According to HSE06+D3(BJ), trigonal ordered Mg0.5Zn0.5O [P3m1] has a computed band gap of 3.39 eV. Measurements on Mg0.5Zn0.5O (alloy, P63mc) find a band gap of 4.5 eV (film).